compound, space group, system, functional, remark, result, experiment
zinc blende CdTe, F-43m, -, r2SCAN meta-GGA, without LO-TO splitting, highest zone-center phonon 137 cm⁻¹, highest zone-centre phonon = 141 cm⁻¹ (Raman scattering)
Zr3Si3N8, P-6, -1.6% biaxial strain in the (0001) plane, DFT (PBE), -, calculated band gap 2.01 eV, -